crystal & symmetry & functional & atomic volume [A^3/atom] & lab value \\
\hline
NaTiNSe & Pmmn & r2SCAN+rVV10 & 16.0 & - \\
Si2H2Te & Cmcm, no. 63 & r2SCAN+rVV10 & 20.8 & - \\
BaCu4S3 & Cmcm, no. 63 & r2SCAN+rVV10 & 17.9 & volume 18.24 Å³/atom (diffraction) \\
K2Pd5Se6 & R-3m, no. 166 & r²SCAN & 23.0 & - \\
Y6PtBr10 & P-1, no. 2 & r2SCAN+rVV10 & 30.9 & - \\
Be2VO3F3 & P21 & r²SCAN & 12.5 & - \\
bismuth orthotantalate & Cmc21, no. 36 & r²SCAN & 13.9 & BiTaO4 (Pnna): volume 13.72 Å³/atom (diffraction) \\
caesium dibromochloride & Pnma, no. 62 & r2SCAN+rVV10 & 35.4 & - \\
Pt4Se3Br2 & I-4m2, no. 119 & r²SCAN & 23.7 & - \\
celestine (SrSO4) & Pnma & r²SCAN & 12.8 & volume 12.83 Å³/atom (diffraction) \\
Zn2NBr & I-42d, no. 122 & r²SCAN & 17.6 & - \\
Tl4CaF6 & R-3, no. 148 & r²SCAN & 21.7 & - \\
Sr2Cu2CoO2Se2 & I4/mmm & r²SCAN & 16.8 & volume 16.72 Å³/atom (298 K, diffraction) \\
2H-tungsten(IV) selenide & - & r²SCAN & 21.8 & volume 20.15 Å³/atom (diffraction) \\
Ba2ZrSe4 & I4/mmm, no. 139 & r2SCAN+rVV10 & 31.2 & - \\
Cu7Sb & P-6m2, no. 187 & r²SCAN & 12.8 & - \\
MnBr2 & Pnnm & r2SCAN+U+rVV10 & 26.4 & - \\
NbIr3 & Pm-3m, no. 221 & r²SCAN & 14.8 & volume 14.75 Å³/atom (diffraction) \\
Sc2MoC2N & Immm & r²SCAN & 11.2 & - \\
ordered Cs0.5Rb0.5CuSe & P21/m, no. 11 & r2SCAN+rVV10 & 33.5 & - \\
AcPtBi & P63mc, no. 186 & r²SCAN & 28.7 & - \\
RbInH3 & Pm-3m, no. 221 & r²SCAN & 15.8 & - \\
Sc3B2NS & R3m, no. 160 & r²SCAN & 12.4 & - \\
Cd3PI2Br & Pm, no. 6 & HSE06+D3 & 33.0 & - \\